Simulation summary

hexagonal BaSe [No. 194] by PET-OMAD-S (machine-learned potential) (remark: without LO-TO splitting) => highest optical phonon frequency at Γ 147 cm⁻¹ [experiment: BaSe (Fm-3m): highest zone-centre phonon = 100 cm⁻¹ (infrared reflection TO mode)]
orthorhombic ordered Ta<sub>3</sub>Te<sub>1.5</sub>S<sub>0.5</sub> [No. 38], uniaxially strained by -1% along [010] by r²SCAN+D3(BJ) (remark: without LO-TO splitting) => highest optical phonon frequency at Γ 304 cm⁻¹
tetragonal ordered Sn<sub>0.5</sub>Si<sub>0.5</sub>O<sub>2</sub> [No. 82], +4.5% (001) biaxial strain by PBEsol (remark: without LO-TO splitting) => highest optical phonon frequency at Γ 942 cm⁻¹
1T-TaSe<sub>2</sub> [No. 164] by r²SCAN+D3(BJ) (remark: without LO-TO splitting) => highest optical phonon frequency at Γ 269 cm⁻¹
orthorhombic Ti<sub>2</sub>VSi<sub>3</sub> [No. 38], external pressure of 12 GPa by PBEsol (remark: without LO-TO splitting) => highest optical phonon frequency at Γ 451 cm⁻¹
trigonal Mg<sub>2</sub>Hg<sub>2</sub>Se<sub>3</sub>Te [No. 156], -1% (0001) biaxial strain by SevenNet-l3i5+D3(BJ) (machine-learned potential) (remark: without LO-TO splitting) => highest optical phonon frequency at Γ 298 cm⁻¹
cubic Cs<sub>3</sub>OI [No. 221], using the Rb<sub>3</sub>OI cell parameters by LDA (remark: without LO-TO splitting) => highest optical phonon frequency at Γ 145 cm⁻¹
orthorhombic RuSi [No. 62], using the PtSi cell parameters by r²SCAN (remark: without LO-TO splitting) => highest optical phonon frequency at Γ 333 cm⁻¹
monoclinic LuAlNb<sub>2</sub>O<sub>8</sub> [No. 8] by r²SCAN (remark: without LO-TO splitting) => highest optical phonon frequency at Γ 912 cm⁻¹
tolovkite (IrSbS) [P213] by r²SCAN (remark: without LO-TO splitting) => highest optical phonon frequency at Γ 358 cm⁻¹
BiGaF6 [R-3], -1% biaxial strain in the (11-20) plane by HSE06 (remark: without LO-TO splitting) => highest optical phonon frequency at Γ 603 cm⁻¹
monoclinic In<sub>2</sub>AlP<sub>2</sub>N [No. 8] by PET-OMat-S (machine-learned potential) (remark: without LO-TO splitting) => highest optical phonon frequency at Γ 653 cm⁻¹
Co3V2O8 [P-1] by HSE06 (remark: without LO-TO splitting) => highest optical phonon frequency at Γ 925 cm⁻¹
Ti2TaMo3 [Cmmm], +2% uniaxial strain along [100] by PBEsol (remark: without LO-TO splitting) => highest optical phonon frequency at Γ 260 cm⁻¹
tetragonal Li<sub>2</sub>TlAlSe<sub>4</sub> [No. 82], -3% (001) biaxial strain by PBEsol (remark: without LO-TO splitting) => highest optical phonon frequency at Γ 396 cm⁻¹
orthorhombic V<sub>2</sub>Zn<sub>5</sub>Fe [No. 21] by PBEsol (remark: doubtful: it relaxed to a cell whose proportions differ from the given one's by over 8%; without LO-TO splitting) => highest optical phonon frequency at Γ 298 cm⁻¹
BaCu2Ni [R3m] by HSE06 (remark: without LO-TO splitting) => highest optical phonon frequency at Γ 217 cm⁻¹
trigonal CsK<sub>2</sub>Br<sub>3</sub> [No. 164] by PET-MAD-S 1.6+D3(BJ) (machine-learned potential) (remark: without LO-TO splitting) => highest optical phonon frequency at Γ 146 cm⁻¹
rhombohedral Zr<sub>2</sub>VMo<sub>2</sub> [No. 166], using the Ti<sub>2</sub>VMo<sub>2</sub> cell parameters by PET-MAD-S 1.6 (machine-learned potential) (remark: without LO-TO splitting) => highest optical phonon frequency at Γ 277 cm⁻¹
tetragonal ordered ZnS<sub>0.75</sub>Se<sub>0.25</sub> [No. 115], external pressure of 16 GPa by PBEsol (remark: without LO-TO splitting) => highest optical phonon frequency at Γ 396 cm⁻¹
Hg4CdSe4Te [Imm2], on the lattice of Hg4ZnSe4Te by PBEsol (remark: without LO-TO splitting) => highest optical phonon frequency at Γ 189 cm⁻¹
tetragonal ordered GaP<sub>0.2</sub>As<sub>0.8</sub> [No. 119] by GFN1-xTB (tight binding) (remark: without LO-TO splitting) => highest optical phonon frequency at Γ 313 cm⁻¹
orthorhombic Al<sub>2</sub>BN<sub>2</sub>P [No. 44] by PET-OMat-S (machine-learned potential) (remark: without LO-TO splitting) => highest optical phonon frequency at Γ 766 cm⁻¹
Re3Ga [Fm-3m] by LDA (remark: without LO-TO splitting) => highest optical phonon frequency at Γ 203 cm⁻¹